crystal; symmetry; system; experimental value; functional; cell volume per atom [Å^3/atom]
ScPbSe3; Cmc21; -; -; r2SCAN+rVV10; 26.9
ZnHg₃STe₃; Pmm2; -; -; Stillinger-Weber (force field); 29.7
Zn₄SnSiO₈; P3m1; -; -; PBEsol; 11.4
La₂CoPt₃Ge₄; P4̄m2; magnetic moments reversed on every other (001) plane; -; PBEsol; 18.6
FeB₂; P6/mmm; -; volume = 8.12 Å³/atom (diffraction); MACE-MPA-0 (machine-learned potential); 7.1
SmAgTe₂; R3̄m; -; -; PET-OMat-S (machine-learned potential); 30.4
HfZr₃Zn₂Al₆; R3m; -; -; vdW-DF3-opt1; 16.9
CeLi₂In; P4/mmm; P4/mmm ordered phase, 67% dissimilar pairs; -; PBEsol; 20.7
Y₈ON; C2; +1.5% (010) biaxial strain; -; PET-OMat-S (machine-learned potential); 29.3
Cu2ZnGeTe4; Ama2; -0.75% uniaxial strain along [010]; -; SG4; 26.4
Co₃PtNi₄; P4/mmm; -; -; MACE-MPA-0 (machine-learned potential); 11.7
Sr₂TaNbN₂O₄; P4cc; under an applied pressure of 2.5 GPa; -; SevenNet-0 (machine-learned potential); 13.3
Pt₅InGe; P4/mmm; -0.75% (001) biaxial strain; -; r2SCAN; 16.2
InPbSb; P6₃mc; +3% (0001) biaxial strain; -; PBEsol; 31.2
Gd2Pd6In; P-3m1; -; -; PBEsol; 18.5
TiCoCuNi; F4̄3m; -; -; PBEsol; 11.7